First-principles data

cubic AlNiMnTa [F-43m], at the lattice parameters of TaMnIrAl | RPBE | calculated energy band gap: 0.0 eV
tetragonal Zn3CdSe2Te2 [P-4m2] | MACE-MPA-0 (machine-learned potential) | formation enthalpy: -0.6 eV per atom
xenotime YPO4 [I41/amd] | DFT-PBE | min. optical phonon freq. at Γ (imag. as negative): 119.7 cm-1
wurtzite indium nitride [P6_3mc], -1.2% (11-20) biaxial strain | GFN1-xTB (tight binding) (remark: without LO-TO splitting) | highest optical phonon frequency at Γ: 438 cm-1; vs expt.: InN (F-43m): highest zone-centre phonon = 457 cm⁻¹ (film, Raman scattering)